Computed values

PBE+D3(BJ) run on TiMoSe2S2 (P3m1, #156), (4,4) superlattice finished: volume = 19.0 Å³ per atom
PBEsol run on Sn2SiGeC4 (P-4m2, #115), (2,2) superlattice finished: volume = 13.3 Å³ per atom
PET-OMat-S (machine-learned potential) run on Zr3CN (R-3, #148) finished: volume = 15.0 Å³ per atom
PBE run on Cd4BiAsCl2 (P3m1, #156), (2,2) superlattice finished: volume = 33.4 Å³ per atom
PBEsol run on HfZrTi2Si2Ge2 (Pm, #6), (2,2) superlattice finished: volume = 16.3 Å³ per atom
LDA run on WGeSi (I4mm, #107) finished: volume = 14.0 Å³ per atom
PET-MAD-S 1.6 (machine-learned potential) run on Zr2MoWN4 (P-6m2, #187), (1,1) superlattice finished: volume = 12.8 Å³ per atom
SevenNet-l3i5 (machine-learned potential) run on BaAsP (P6/mmm, #191), (2,2) superlattice finished: volume = 27.6 Å³ per atom
SCAN run on Sn2Si2CGe3 (Pmm2) finished: volume = 21.3 Å³ per atom
SevenNet-0 (machine-learned potential) run on NaLiMgGeO4 (Cm), 1 + 1 superlattice finished: volume = 10.1 Å³ per atom
MACE-MPA-0 (machine-learned potential) run on Y2MnNiCo2 (Pmma, #51), (1,1) superlattice finished: volume = 15.8 Å³ per atom
PBE run on rhombohedral Sb (R-3m, #166) finished: volume = 31.9 Å³ per atom [experiment: volume = 29.99 Å³/atom (78 K, diffraction)]